DFT results

| compound | space group | theory | average volume per atom [Å³ per atom] | experimental value |
|---|---|---|---|---|
| Al2 Ga2 Mn3 | P4/mmm | r2SCAN | 15 | - |
| Ge1 Hf1 Ni2 | Fm-3m | r2SCAN | 14 | - |
| B3 La2 Li3 O9 | P21/c | r2SCAN | 11 | - |
| Cd3 Y1 | Cmcm | r²SCAN+rVV10 | 23 | volume 23.13 Å³/atom (diffraction) |